According to DFT (PBEsol), the (11-20) surface of Mo2Co2NiSi4 [P3m1] (7.5 Å film) has a D(E) averaged from about 0.2 eV below to about 0.2 eV above EF of 0.715 states/eV per atom.
According to DFT (r2SCAN), the (001) surface of InNbO4 [P2/c] (10.3 Å film) has a surface formation energy of 1.37 J/m2.
According to SCAN, a neutral missing hafnium atom in orthorhombic hafnium titanate (HfTiO4) [No. 26] (simulation box of 24 atoms) has a total magnetization of the cell of 2 μB and a largest local magnetic moment (spin contribution) of 0.861 μB.
At the DFT (PBE) level, a monoclinic CsRbLu2Se4(010) slab [No. 12] (4.2 Å slab) shows an E_vac − E_VBM of 4.93 eV.
According to DFT (LDA), monoclinic Ge4STe3 [No. 6] has an E_form of -0.12 eV/atom.
According to MACE-MPA-0 (machine-learned potential), Zn substituting for Al in AlIn3As4 [P-43m] (1 in 4) has a substitution energy of 0.34 eV.
According to DFT (PBEsol), the (11-20) surface of ZnHgSeTe [R3m] (6.4 Å film) has an EA of 4.07 eV.
According to PBE+D3(BJ), a two-dimensional structure of BaSrF2I2 (remark: doubtful: it includes the strain energy of another functional's geometry) has an E_mix (reference: SrFI and BaFI sheets of the same type) of 10.40 meV/atom.
At the DFT (PBE) level, an orthorhombic LaNiSi2(001) slab [No. 63] (8.2 Å slab) shows an average distance from each atom to its closest neighbor of 2.530 Å, a slab thickness between the outermost nuclei of 6.322 Å and a minimum interatomic distance of 2.283 Å.
As measured, VO2 (P42/mnm) has a volume of 9.77 Å³/atom (diffraction). At the vdW-DF level, rutile vanadium dioxide [No. 136] shows a volume of 10.2 Å³ per atom.
According to WC, chalcopyrite cadmium silicon arsenide has a volume of 23.9 Å³ per atom.
At the HSEsol level, a monoclinic IrCoSi2(001) slab [No. 4] (18.5 Å slab) shows a calculated band-gap energy of 0.00 eV.
According to DFT (PBEsol), a (001) slab of lautite (CuAsS) [No. 62] (8.1 Å slab) has a surface formation energy of 1.08 J/m2.
At the DFT (PBEsol) level, a rhombohedral TiNbCN(11-20) slab [No. 160] (7.7 Å slab) shows a vacuum work function of 3.56 eV.
According to r2SCAN+rVV10, spinel Y2CdSe4 [Fd-3m] has an effective mass of electrons of 0.20 m0.
At the DFT (PBE) level, Cs3Rb3O2Br2 [Fmmm] shows an average distance d_avg from Cs to the 2 nearest atoms of 2.943 Å.